formula  space group  system  experimental value  functional  V/N [A^3/atom]
Co4ZnAl3  P4/mmm  -  -  BEEF-vdW  12
V3Cu  Cmmm  -  -  MS-B86bl  13
C22H10Cl4N2  P-1  at 1.5 GPa  C22H10Cl4N2 (P-1) at ambient pressure: volume = 12.57 Å³/atom (174 K, diffraction)  rVV10  11
Pb4S2SeTe  R3m  R3m order with 20% unlike pairs  -  SevenNet-0 (machine-learned potential)  30
HfNb4Se7Te3  P3m1  -  -  r²SCAN+rVV10  24
nitrogen(IV) oxide  P-1  at 3 GPa  NO2 (P21/c) at ambient pressure: volume = 13.54 Å³/atom (228 K, diffraction)  rVV10  11
Ti2Ni12Si7  P-3  -  -  MACE-MPA-0 (machine-learned potential)  12
Au4In3Sb  I4/mmm  -  -  PET-OMat-S (machine-learned potential)  24
C2H8ClN5O  P-1  -3% uniaxial strain along [001]  unstrained C2H8ClN5O (P-1): volume = 9.67 Å³/atom (120 K, diffraction)  rVV10  9
Sc3Se2S2  C2/m  +1% uniaxial strain along [010]  -  r2SCAN  22
V2Mn  P-3m1  -  -  PBEsol  12
Al6AsP5  Cm  -  -  PBEsol  21
MgMnIr2  R-3m  -  -  HSE06  14
Ba2ZnAl  Imm2  -1.5% biaxial strain in the (100) plane  -  HSE06  32
Pt6Co5Si  Cmmm  -  -  PBEsol  13
Bi2YS4Cl  C2/m  at 1.5 GPa  -  HSE06  24